First-principles data

According to HSE06@PBE, Sn2ZnMgO6 in R3 (at a pressure of 6 GPa) has a theoretical direct band gap of 4.097 eV. At the HSE06@PBE level, Zr3HfO8 in P1 (+3% axial strain along [001] at fixed cross-section) shows a theoretical direct band gap of 5.758 eV. At the HSE06@PBE level, Ga2InP3 in P3m1 shows a theoretical direct band gap of 1.522 eV. According to optB88-vdW, Cd3SSeTe in Imm2 has a theoretical direct band gap of 0.508 eV. At the PBEsol+D3 level, In4SeS3 in P1 (under biaxial strain of +1.5% in the (001) plane, other dimensions fixed) shows a theoretical direct band gap of 1.402 eV. According to r2SCAN, ZnMgO2 in P-4m2 (at a pressure of 4 GPa) has a theoretical direct band gap of 2.615 eV. When ZnMgO2 (alloy, P63mc) is measured, the band gap is 4.5 eV (film). At the GW (G0W0 from PBE) level, AlBN2 in R3m (-2% (0001) biaxial strain) shows a theoretical direct band gap of 5.407 eV. At the HSE06@PBE level, MgCdZn4O6 in P2/m (+1.6% biaxial strain in the (001) plane, other dimensions held) shows a theoretical direct band gap of 2.536 eV.